{"compound": "2H-Ge", "system": "(0001) in-plane biaxial strain of +1.2%", "method": "LDA", "average volume per atom [Å³ per atom]": 22, "experimental value": "unstrained Ge (Fd-3m): volume 22.64 Å³/atom (298 K, diffraction)"}
{"compound": "rhombohedral ordered Cd0.5Zn0.5SnO3", "space_group": "R3", "system": "(0001) in-plane biaxial strain of -2.4%", "method": "GLLB-SC", "conduction-band effective mass [m_0]": 0.24}
{"compound": "rhombohedral ordered In0.5GaAl0.5O3", "space_group": "R3", "system": "under uniaxial strain of +0.5% in the [1-100] direction", "method": "HSE06@PBE", "calculated E_gap [eV]": 4.3}
{"compound": "monoclinic ordered TiSnS2.5Se1.5", "space_group": "Pm", "method": "r2SCAN+D3(BJ)", "electronic DOS in a window of about ±0.4 eV centered on the Fermi energy [states/eV per atom]": 0.197}
{"compound": "tetragonal ordered Cd0.5Zn0.5Cl2", "space_group": "I-4", "method": "PBEsol", "bulk modulus K [GPa]": 9}
{"compound": "tetragonal ordered Sr0.5Ca0.5SnO3", "space_group": "P4/mmm", "method": "PBE", "conduction-band effective mass [m_0]": 0.19}
{"compound": "Li2VSe2", "space_group": "P-4m2", "system": "no spin", "method": "PBEsol", "electronic DOS in a window of about ±0.4 eV centered on the Fermi energy [states/eV per atom]": 1.112, "energy relative to the solution obtained from ferromagnetic initial spins [meV per V atom]": 645.3}
{"compound": "GeSiO4", "space_group": "P21", "system": "-1% biaxial strain in the (001) plane", "method": "PBEsol", "lattice parameter a [Å]": 4.943, "b lattice parameter [Å]": 4.983, "c-axis length [Å]": 7.042, "D_calc [g/cm3]": 3.153, "mean nearest-neighbour (NN) spacing [Å]": 1.665, "shortest center-to-vertex distance in the Ge coordination polyhedron [Å]": 1.744}